When Hf2 Nb1 S8 Zr1 (P-4m2, #115) is calculated with LDA (remark: doubtful), the density of states within about 0.4 eV of the Fermi energy is 0.319 states/eV per atom.
When C1 Si1 (P63mc, #186) (biaxial ε∥ = +1.6%, (0001) plane) is calculated with PBE, the strain component in the direction normal to (0001) is -0.292 %.
When MgZnSiO4 (C2/m) (-3% uniaxial strain along [010]) is calculated with PBE, the volume per atom is 10.9 Å³/atom.
When C1 N5 Nb3 Ru3 (P4mm, #99) is calculated with r2SCAN, the volume per atom is 10.5 Å³/atom.
When a free-standing 2D crystal of Mo1 Nb1 S3 Se1 (uniaxial strain of +1.5% parallel to the shortest primitive vector, no Poisson relaxation) is calculated with r2SCAN+rVV10 (remark: doubtful), the work function is 6.15 eV.
We ran PET-OMAD-S+D3(BJ) (machine-learned potential) on alpha-quartz SiO2 (P3221) (+0.5% biaxial strain in the (0001) plane) and found that its volume per atom is 12.5 Å³/atom. Experiment gives unstrained SiO2 (P3221) a volume of 12.56 Å³/atom (298 K, diffraction).
We ran PBEsol on Au2 Hg1 Si1 Te4 (I-42m, #121) and found that its elastic modulus C44 is 24.30 GPa, its polycrystalline Poisson's ratio ν (Hill average) is 0.369, its polycrystalline P-wave velocity is 3.120 km s⁻¹, its isotropic aggregate VS is 1.421 km s⁻¹ and its elastic Debye temperature θD is 153.0 K.
We ran MACE-MPA-0+D3(BJ) (machine-learned potential) on Br1 Cl1 N2 Ti2 (Pmm2, #25) (biaxial ε∥ = +0.75%, (001) plane) and found that its volume per atom is 17.5 Å³/atom.
We ran LAK on Lu1 O8 Si2 Ta1 (I-4, #82) (remark: doubtful: it includes the strain energy of another functional's geometry) and found that its formation enthalpy is -3.25 eV per atom.
We ran PET-OMAD-S (machine-learned potential) on NbVC2 (R3m) and found that its formation enthalpy is 0.12 eV per atom.
When wurtzite MgTe (P63mc, #186) (under 3 GPa pressure) is calculated with PBE, the calculated smallest valence-to-conduction band gap at the same k-point is 2.718 eV. Measurements on MgTe (β, wurtzite, P63mc) at ambient pressure find a band gap of 3.49 eV (direct).
When Br1 I5 Sn3 (P3m1, #156) (at the lattice parameters of Ge3BrI5) is calculated with rVV10, the average nearest-neighbour interatomic distance is 3.122 Å and the avg. NN distance at the Sn site (6 neighbors) is 3.133 Å.
When Cu2 Ni2 Ru1 (C2/m, #12) (biaxial ε∥ = +3%, (100) plane) is calculated with PBEsol, the volume per atom is 11.7 Å³/atom.
When Mo2 S5 Se3 W2 (Cm, #8) is calculated with LDA, the calculated smallest valence-to-conduction band gap at the same k-point is 1.308 eV.
We ran SevenNet-l3i5 (machine-learned potential) on Mo1 S4 W1 (P-6m2, #187) (remark: doubtful: it includes the strain energy of another functional's geometry) and found that its formation enthalpy is -0.85 eV per atom.
We ran LDA on Cu5 Ni1 Sn2 (Amm2, #38) (biaxial ε∥ = -3%, (010) plane) and found that its calculated bandgap energy is 0.00 eV.
We ran HSE06@PBE on Ga3NO3 (P63/m) and found that its calculated bandgap energy is 1.44 eV.
When Ni1 Ru2 (P-3m1, #164) is calculated with r2SCAN, the density of states within about 0.2 eV of the Fermi energy is 1.327 states/eV per atom and the mean magnitude of the group velocity on the Fermi surface is 3.836 10⁵ m/s.
When ZrWC2 (P-6m2) (-2% biaxial strain in the (0001) plane) is calculated with PBE, the density of states within about 0.2 eV of the Fermi energy is 0.644 states/eV per atom, the mean magnitude of the group velocity on the Fermi surface is 3.202 10⁵ m/s, the strain energy Es is 18.25 meV per atom and the half-trace of the in-plane stress tensor (compression negative) is -12.82 GPa.
We ran PBE on WMoO6 (P4/mmm) and found that its volume per atom is 14.0 Å³/atom.
When In3 O6 Sc1 (R3, #146) (biaxial ε∥ = -1.5%, (0001) plane) is calculated with WC, the volume per atom is 12.5 Å³/atom.
We ran PBE on Hf1 S4 Zr1 (C2/m, #12) (biaxial ε∥ = +1%, (100) plane) and found that its calculated smallest valence-to-conduction band gap at the same k-point is 0.807 eV.
When Mo1 Na2 O6 Sn1 (R-3, #148) is calculated with PBE, the conduction-band effective mass is 0.86 m_e.
When HfTi3O8 (C2/m) is calculated with PBE (remark: doubtful), the conduction-band effective mass is 0.97 m_e.
When Ag2 Cd1 F7 V1 (Imma, #74) is calculated with PBE+U, the calculated band gap on the k-point mesh, which may exceed the true gap (0 if below 0.1 eV) is 1.29 eV.
We ran PBE on zinc-blende CdTe (biaxial ε∥ = -1%, (110) plane) and found that its volume per atom is 36.0 Å³/atom. Measurements on unstrained CdTe (F-43m) find a volume of 34.01 Å³/atom (diffraction).
We ran PET-OMat-S+D3(BJ) (machine-learned potential) on wurtzite-derived MgGeN2 (biaxial ε∥ = -3%, (001) plane) and found that its volume per atom is 11.3 Å³/atom.
When Co1 Fe9 Pd1 Pt1 (Pm, #6) ([001] axis strained uniaxially by -0.8%) is calculated with PBEsol, the longest Pd bond length in the first coordination shell is 3.052 Å and the avg. transverse strain εT is 0.303 %.
We ran PBEsol on LuNi2B2Ge (I4/mmm) and found that its ρλ along the c-axis is 11.04 10⁻¹⁶ Ω m².
We ran PBE on wurtzite AlP and found that its volume per atom is 20.9 Å³/atom.
We ran PET-OMat-S (machine-learned potential) on Ag3 Ga1 Pd3 Sb1 (R3m, #160) and found that its lowest zone-centre optic mode frequency (negative when imaginary) is 32.56 cm-1.
We ran PBEsol on Al4 Ir2 Mo1 Ru2 (P3m1, #156) ([0001] axis strained uniaxially by +1.5%) and found that its volume per atom is 16.7 Å³/atom.